DFT results

cubic Sr8N4Se (space group No. 216) was studied in DD-RSH-CAM, where its calculated bandgap energy equals 1.14 eV. monoclinic ordered Hf0.5Ti0.5Se2 (space group No. 10) was studied in optB88-vdW, where its volume per atom equals 24.2 Å3/atom. Within r2SCAN+D3(BJ), monoclinic NbCdCl4 (space group No. 12) is found to have a lowest ω_opt(Γ) (< 0 if imaginary) of 29.28 cm-1. Within MGGAC, tetragonal TiPtNiZn (space group No. 119) (-0.75% [100] uniaxial strain) (remark: doubtful: the average over energy may be far from the value at the Fermi level itself, and can even change the other way) is found to have a N(E) within ~0.2 eV of EF of 0.480 states/eV per atom. Within r2SCAN+SOC, Nb6IrSn (space group Pm-3) is found to have an E_f of -0.32 eV per atom. Within HSE06 hybrid DFT, monoclinic LaAlSe2 (space group No. 11) is found to have a calculated bandgap energy of 1.26 eV. SrNi2P2 (space group I4/mmm) was studied in SevenNet-0 (machine-learned potential), where its Hill-averaged shear modulus GH equals 25.53 GPa, its E_VRH equals 68.08 GPa, its c11 equals 134.2 GPa, its c12 equals 41.68 GPa, its c13 equals 57.06 GPa and its c33 equals 66.55 GPa. B7P3As2Sb2 (space group R3m) was studied in PET-OMat-S (machine-learned potential), where its c44 equals 101.4 GPa, its Poisson's ratio (Hill) equals 0.167, its calculated Vickers hardness (empirical relation) equals 16.48 GPa, its longitudinal sound speed in the polycrystalline material equals 7.636 km/s, its polycrystalline transverse sound velocity equals 4.830 km/s and its θD from elastic constants equals 652.6 K. rhombohedral ordered In0.75Ga0.125Al0.125P (space group No. 160) was studied in SG4, where its calculated direct gap Eg,dir equals 0.619 eV. Within DFT (PBEsol), tetragonal CdIn2SiP4 (space group No. 121) is found to have a c33 of 99.63 GPa, a c44 of 47.71 GPa, a largest normal-mode wavenumber at the simulation cell's Brillouin-zone center of 452.0 cm-1, a Poisson's ratio (Hill) of 0.293, a longitudinal sound speed in the polycrystalline material of 5.220 km/s and a polycrystalline transverse sound velocity of 2.826 km/s. tetragonal Au2In2BiSb (space group No. 115) (+2% (001) biaxial strain) was studied in PET-OMat-S (machine-learned potential) (remark: without LO-TO splitting), where its ω_max(Γ) equals 120 cm-1. rhombohedral B3Al2As4Sb (space group No. 160) was studied in HSE06 hybrid DFT, where its c13 equals 42.32 GPa, its c33 equals 241.8 GPa, its c44 equals 55.87 GPa, its Poisson's ratio (Hill) equals 0.217, its calculated Vickers hardness (empirical relation) equals 10.34 GPa and its longitudinal sound speed in the polycrystalline material equals 6.374 km/s. rhombohedral Mo3PtSe8 (space group No. 148) was studied in r2SCAN meta-GGA, where its E_f equals -0.33 eV per atom. Within rev-vdW-DF2, orthorhombic Ta3Mn3Ir3Al2Tl (space group No. 44) (remark: doubtful: it includes the strain energy of another functional's geometry) is found to have a ΔH_mix relative to TaMnIrAl (F-43m) and TaMnIrTl (F-43m) of 6.500 meV atom⁻¹. Pt4AgCu5 (space group Pmmm) was studied in MACE-MPA-0 (machine-learned potential), where its Hill-averaged shear modulus GH equals 55.51 GPa, its E_VRH equals 148.3 GPa, its Poisson's ratio (Hill) equals 0.336, its longitudinal sound speed in the polycrystalline material equals 3.975 km/s, its polycrystalline transverse sound velocity equals 1.977 km/s and its θD from elastic constants equals 273.4 K. Within DFT (PBEsol), tetragonal TiMo3 (space group No. 123) is found to have a volume per atom of 15.2 Å3/atom. cubic GaAsO4 (space group No. 216) was studied in PET-OMAD-S (machine-learned potential), where its bulk modulus K equals 99 GPa. Within PET-OMat-S (machine-learned potential), chalcopyrite CuBSe2 (space group No. 122) (-1.5% (100) biaxial strain) (remark: without LO-TO splitting) is found to have an ω_max(Γ) of 578 cm-1. orthorhombic ordered Na0.5K0.5TlBr2 (space group No. 65) was studied in MS1 (remark: doubtful), where its reciprocal of the direction-averaged inverse hole effective mass equals 0.395 m_0. Within r2SCAN meta-GGA, beta-HgS (shear strain of +3.6% between the [110] and [001] directions) is found to have a lowest ω_opt(Γ) (< 0 if imaginary) of 154.3 cm-1. rhombohedral ordered Mg0.2Cd0.8S0.4Se0.6 (space group No. 160) was studied in r2SCAN meta-GGA, where its volume per atom equals 26.9 Å3/atom. Within HISS, tetragonal CeC2 (space group No. 139) is found to have a volume per atom of 14.1 Å3/atom. When it is measured, the volume is 16.21 Å³/atom (diffraction). Within PET-MAD-S 1.6 (machine-learned potential), trigonal Ti3TaIn2 (space group No. 164) is found to have a lowest ω_opt(Γ) (< 0 if imaginary) of 75.50 cm-1. Within DFT (PBEsol), WCu4 (space group I4/m) is found to have a c33 of 274.6 GPa, a c44 of 70.82 GPa, a ħω_p (directional average) of 3.329 eV, an in-plane Drude plasma frequency of 3.355 eV, a ħω_p,c of 3.276 eV and a ρ0λ averaged over transport directions of 13.00 10⁻¹⁶ Ω m².